Q: What does DFT (r2SCAN) give for W2ThSiC (Cmcm)?
A: The V/N is 17 Å³/atom.

Q: What does r2SCAN+rVV10 give for Be3ThLa2Si3 (P63/mcm)?
A: The E_form is -0.6 eV per atom.

Task: estimate the DFT (r2SCAN) result for Hg6Er2Ca (R-3m).
Answer: V/N 24 Å³/atom

Q: What does r2SCAN with spin-orbit coupling, by independent particles and with the shift to HSE06's gap, where absorption reaches 1 per μm give for ScTeCl (Pmmn) (gap: HSE06, wavelength: 589, thickness: 500) (remark: by direct transitions alone, 0.48 eV above the indirect gap)?
A: The threshold energy hν for an absorption coefficient of 1 per μm including the spin-orbit interaction is 1.55 eV.

Q: What does vdW-DF-cx give for PtTm2O2S2Cl2 (P-3m1) (remark: 4f moments left out)?
A: The net spin moment is 0.0 μB per atom.

Task: estimate the DFT (r2SCAN) result for K3Bi2P3O12 (C2/c).
Answer: V/N 14 Å³/atom
In the lab, it shows a volume of 14.39 Å³/atom (293 K, diffraction).

Q: What does hybrid DFT (HSE06) give for AlTlS2 (I-4m2)?
A: The calculated minimum direct band gap is 3.02 eV.

Task: estimate the r2SCAN+rVV10 result for Rb2TeSe4 (C2/m) (remark: without LO-TO splitting).
Answer: highest-frequency Γ mode without LO–TO splitting 256 cm-1

Q: What does DFT (PBEsol) give for CdCaN (P4/nmm)?
A: The ρph(300 K) along the most conductive axis is 11.13 μΩ·cm, the resistivity anisotropy ρ_max/ρ_min is 39.71, the phonon contribution to the electrical resistivity at 77 K (Ziman formula) is 2.54 μΩ·cm, the phonon-limited (1/ρ)(dρ/dT) at T = 300 K is 0.39 % per K, the Drude transport lifetime τtr at T = 300 K is 16.5 fs and the ħω_p (PBEsol) is 4.24 eV.

Task: estimate the r2SCAN+rVV10 result for GaLiTeCl2 (Pmn21).
Answer: V/N 26 Å³/atom

Q: What does DFT (r2SCAN) give for GaNaK2H6 (Fm-3m)?
A: The E_form is -0.2 eV per atom.

Q: What does DFT (r2SCAN) give for Tc2ScY2Si3 (Cmcm)?
A: The density is 5.50 g/cm^3, the atomization energy per atom is 5.60 eV per atom and the density of states at the Fermi energy is 0.802 per eV per atom.

Task: estimate the PBEsol, fully quasi-harmonic result for DyTaOs2 (Fm-3m).
Answer: average linear CTE at 300 K from full quasi-harmonic PBEsol calculations 6.7 ×10⁻⁶ K⁻¹

Task: estimate the PBE0 result for ZrMgAc2O6 (P21/c).
Answer: electronic band gap at the PBE0 level 5.72 eV

Q: What does DFT (r2SCAN) give for Cs3BaF5 (P-6m2)?
A: The V/N is 24 Å³/atom.

Task: estimate the DFT (r2SCAN) result for lanthanum tantalum oxynitride (Pm).
Answer: E_form -2.2 eV per atom

Task: estimate the r2SCAN+rVV10 result for Bi2O2(C4O4) (P-1).
Answer: calculated minimum direct band gap 2.52 eV

Task: estimate the DFT (r2SCAN) result for MgIn2SiP4 (I-42m).
Answer: density 3.63 g/cm^3, signed distance to the hull of all other phases (positive above) 7 meV per atom and atomization energy per atom 3.54 eV per atom

Q: What does r2SCAN+rVV10, with polar phonons by Feynman's polaron give for cadmium indium selenide (I-42m)?
A: The large-polaron mass m_pol (electrons) is 0.142 m_0 and the Fröhlich polaron mass for holes is 0.680 m_0.

Q: What does hybrid DFT (HSE06) give for marcasite-type ruthenium ditelluride (Pnnm)?
A: The calculated electronic band gap is 1.1 eV.
When RuTe2 (phase not stated) is measured, the band gap is 0.25 eV (thermal gap).

Task: estimate the r2SCAN+rVV10, from the Fermi surface result for Pt2B (P-3m1).
Answer: ⟨ωp⟩ 6.99 eV

Task: estimate the r2SCAN+rVV10, for the best-conducting or the mean polarisation result for yttrium monoiodide (R-3m).
Answer: Epl of the lowest plasmon mode (best-conducting or average polarization) 0.58 eV

Q: What does Boltzmann equation in r2SCAN give for LiSiBO4 (I-4)?
A: The proportion of κL due to wave-like phonon tunnelling at 300 K (Boltzmann equation, r2SCAN) is 1 %, the r2SCAN BTE lattice thermal conductivity at 300 K, averaged over x, y and z is 27.95 W m⁻¹ K⁻¹, the κL,max/κL,min (r2SCAN, 300 K) is 1.1, the minimum over directions of the r2SCAN lattice thermal conductivity (LTC) at 300 K is 26.97 W m⁻¹ K⁻¹ and the mean fractional phonon linewidth ⟨Γ/ω⟩ at T = 300 K from r²SCAN is 0.8 %.

Task: estimate the hybrid DFT (HSE06) result for In2MgBa2As4 (C222).
Answer: calculated electronic band gap 0.8 eV

Task: estimate the DFT (PBEsol) result for calcium magnesium silicide (Pnma) (wavelength: 300, thickness: 10).
Answer: flat-surface solar absorptance 46 %, daylight transmission through a film of thickness 10 nm 14 % and spectral width of the hyperbolic region 0.00 eV

Task: estimate the DFT (r2SCAN) result for Rh9ThY2H3 (P-3m1).
Answer: V/N 14 Å³/atom

Task: estimate the at 0 K, r2SCAN result for Ba2SrNbO6H (P21).
Answer: max. clamped EO coefficient rij 2.79 pm/V, n³r^S in the optimum orientation 21.3 pm/V and highest ratio of constant-strain n³r to relative permittivity along the field 0.98 pm/V

Task: estimate the DFT (r2SCAN) result for Na2MgPO4F (Pbcn).
Answer: high-frequency dielectric constant 2.29, lowest Γ-point optical vibrational wavenumber 69 cm-1, highest phonon frequency at Γ with the non-analytical term correction 1170 cm-1, ω_min of the polar optical modes 139 cm-1 and birefringence Δn at zero frequency 0.50

Q: What does PET-OMat give for VKRb2F6 (I4/m)?
A: The isochore slope dP/dT at 300 K computed with a machine-learned force field is 2.51 MPa/K.

Q: What does hybrid DFT (HSE06) give for TaZn2N3 (Cmc21)?
A: The calculated minimum direct band gap is 3.57 eV.

Q: What does DFT (r2SCAN) give for LaNbO4 (P21/c)?
A: The density is 5.95 g/cm^3, the signed distance to the hull of all other phases (positive above) is 27 meV per atom and the atomization energy per atom is 7.02 eV per atom.
Measurements on LaNbO4 (monoclinic, C2/c) find a density of 5.906 g/cm³ (powder, X-ray density, XRD unit cell).

Task: estimate the DFT (r2SCAN) result for BiTlBa2 (Amm2).
Answer: density 6.85 g/cm^3, signed distance to the hull of all other phases (positive above) 95 meV per atom, atomization energy per atom 2.94 eV per atom and density of states at the Fermi energy 0.46 per eV per atom